Simulation summary

* ScHf2Ir2PtSnBiTe (Imm2, #44): r2SCAN meta-GGA E_f -1.0 eV per atom
* MgCd2ZnSb4 (Pc, #7), temperature: 600, bands: hse06, carriers: holes, doping: 19: AMSET without the carriers' screening of phonons (r2SCAN's bands fitted to HSE06's, with spin-orbit coupling) AMSET-predicted Seebeck coefficient α at nh = 10¹⁹ cm⁻³ and T = 600 K 287 μV/K, AMSET-calculated p-type power factor maximized over carrier concentration at 600 K 18.1 μW/(cm K²), peak thermoelectric power factor (PF) for holes along the most favorable axis calculated with AMSET at 600 K 23.2 μW/(cm K²), ratio of the maximum p-type power factor along the best axis to the worst-axis power factor at the same carrier concentration (AMSET, 600 K) 1.8, figure of merit zT at 600 K and optimal hole doping, using an assumed value of κl 0.62
* c-zirconium(IV) nitride (I-43d, #220): HSE06 hybrid DFT E_f -1.6 eV per atom
* Al8Ti8Ta5Nb3O48 (P1, #1): r2SCAN meta-GGA volume 10 Å3/atom
* Li2BaGeSe4 (I-42m), temperature: 300, bands: hse06, carriers: holes, doping: 19: derived from HSE06 and from r2SCAN's bands fitted to HSE06's (with spin-orbit coupling) calculated fundamental gap including spin–orbit effects 2.26 eV [experiment: band gap = 2.4 eV (powder)]
* TiTaO4 (P-421m), temperature: 300: Boltzmann equation in r2SCAN+U (remark: without scattering by spins) average lattice thermal conductivity at room temperature from the Boltzmann transport equation with r2SCAN+U 10.24 W/mK, lowest directional κL at room temperature (r2SCAN+U, phonon BTE) 9.10 W/mK, κL,max/κL,min at room temperature from the r²SCAN+U phonon BTE 1.19
* orthorhombic zinc germanium nitride (Pna2_1, #33), temperature: 300: Boltzmann equation in PET-MAD, on a structure that the potential relaxed and DFT didn't orientationally averaged κph at room temperature from the BTE with MLIP force constants 67.48 W/mK, κph at room temperature along the most thermally conductive direction, from the BTE using a machine learning potential (MLP) 70.78 W/mK, Boltzmann-transport lattice thermal conductivity κl along the poorest-conducting direction at room temperature from a machine-learned force field 63.97 W/mK, κph anisotropy ratio (max/min, 300 K, MLFF + BTE) 1.11, mean phonon thermal conductivity κph at room temperature for isotopically pure material (Boltzmann transport, machine-learned force field) 73.67 W/mK, mean relative phonon linewidth at room temperature (BTE, machine-learning potential) 0.70 %
* MgSnN2 (Pna21): PBEsol, with the gap widened to HSE06's ε∞ (scissor-corrected to the HSE06 gap) 5.2, static permittivity εs (HSE06-corrected band gap) 9.3
* Mg8Ru5Os3B32 (Pm), gap: HSE06, wavelength: 193, period: 100, width: 30, height: 150: Meep, on r2SCAN polarization extinction ratio (PER) of the wire grid at 193 nm 25.6 dB, wire grid polarizer transmission (193 nm) 28 %
* AlGeTe (R-3m, #166), wavelength: 940, thickness: 800, diameter: 10, bias: 2.8, gap: HSE06, bands: hse06: AMSET (on HSE06's bands) electron drift mobility in the photodiode 2806.3 cm²/Vs, μp in the photodiode 402.5 cm²/Vs
* CdGa18P18S (P1, #1): r2SCANh ε_inf 8.76, frequency of the lowest Γ-point optical mode 71 cm⁻¹, highest zone-centre vibrational frequency including the LO shift 409 cm⁻¹
* sternbergite (AgFe2S3) (Cmce): HSE06 hybrid DFT calculated E_gap 2.2 eV
* KLiBa2Ag2Te6 (Pmmn): r2SCAN+rVV10 calculated E_gap 0.0 eV
* CuBe2BS4 (I-42m): r2SCAN meta-GGA total magnetic moment per atom 0.0 Bohr magnetons per atom
* BiGeO4 (I41/a): r2SCAN+rVV10 plasma frequency for light polarized along a 1.78 eV, plasma frequency along the b axis 1.78 eV, plasma frequency ωp along c 1.92 eV, free-carrier plasma frequency along the direction where it is highest 1.92 eV
* Sr4TiTa3O12 (Im-3m, #229): r2SCANh E_f -3.2 eV per atom
* Fe2O(PO4) (C2/c, #15): Boltzmann equation in r2SCAN+U (remark: without scattering by spins) maximum-to-minimum directional phonon thermal conductivity ratio at room temperature from r²SCAN+U 1.5, smallest eigenvalue of the κ_lat tensor (r2SCAN+U, T = 300 K) 3.37 W/mK, average lattice thermal conductivity at room temperature from the Boltzmann transport equation with r2SCAN+U 4.28 W/mK
* Cs3KGe (I-43m, #217), wavelength: 555, thickness: 200: r2SCAN meta-GGA a* (CIE 1976 L*a*b*) -5, CIE b* 6, CIE 1976 a,b chroma 7, total solar absorptance of a smooth, flat surface 67 %, light transmittance τv of a layer of thickness 200 nm under daylight illumination 1 %, photon-energy span of the hyperbolic band 0.00 eV
* MnNiAs (112) (P4/nmm, #129): r2SCAN meta-GGA surface energy σ 1.1 J/m^2
* antimony oxychloride (P2_1/c, #14): r2SCAN+rVV10 E_f -1.3 eV per atom [experiment: SbOCl (monoclinic, P21/c): formation enthalpy = -374 kJ/mol]
* Sr6CoAl2Ta3O18 (Immm, #71): r2SCAN+rVV10 total magnetic moment per atom 0.0 Bohr magnetons per atom
* HfNbAs (Pnma, #62): r2SCAN meta-GGA ρ_calc 10.70 g/cc, energy above the convex hull of competing phases -97 meV atom⁻¹, cohesive energy 6.11 eV per atom, electronic density of states at the Fermi level N(EF) 0.47 per eV per atom
* Bi2PTe3I3 (P31m, #157): rev-vdW-DF2 E_f -0.2 eV per atom
* chalcopyrite cadmium germanium phosphide (I-42d, #122): an optimally tuned hybrid with spin-orbit coupling calculated E_gap 1.6 eV [experiment: band gap = 1.8 eV (0 K)]
* Lu2Pt2O7 (Fd-3m, #227), temperature: 300: r2SCAN meta-GGA lattice thermal conductivity κL in the c direction at room temperature from the phonon BTE with the r2SCAN functional 14.99 W/mK
* PaTa2B3O12 (10-1) (P-1, #2): r2SCAN meta-GGA surface energy σ 0.7 J/m^2
* InGaTeSe (R3m, #160), temperature: 300, bands: hse06, carriers: electrons, doping: 19: AMSET without the carriers' screening of phonons (r2SCAN's bands fitted to HSE06's, with spin-orbit coupling) thermoelectric power from AMSET for 10¹⁹ electrons/cm³ at room temperature -245 μV/K, n-type PF_max at room temperature calculated with AMSET 17.3 μW/(cm K²), (S²σ)_max along the best-performing axis (n-type, T = 300 K, AMSET) 18.8 μW/(cm K²), n-type power factor anisotropy at room temperature (AMSET, best-axis peak over worst-axis value at the same doping) 1.1, maximum n-type thermoelectric figure of merit at room temperature for an assumed κL 0.39
* BeFeF4 (Cmcm, #63): r2SCAN+rVV10, with HSE06's ε∞ highest zone-centre vibrational frequency including the LO shift 922 cm⁻¹, total hyperbolic bandwidth 301 cm⁻¹
* molybdenum dioxide (Pnma, #62): r2SCAN meta-GGA total magnetic moment per atom 0.0 Bohr magnetons per atom
* Cs7CuPb8 (Pa-3, #205): HSE06 hybrid DFT calculated smallest direct gap 0.96 eV, calculated fundamental gap including spin–orbit effects 0.72 eV
* C40 tantalum disilicide (10-10): r2SCAN meta-GGA E_vac − EF 4.0 eV [experiment: TaSi2 (P6422): work function = 4.75 eV]
* AcGaN2 (P2_12_12_1, #19): r2SCAN meta-GGA low-frequency dielectric constant 24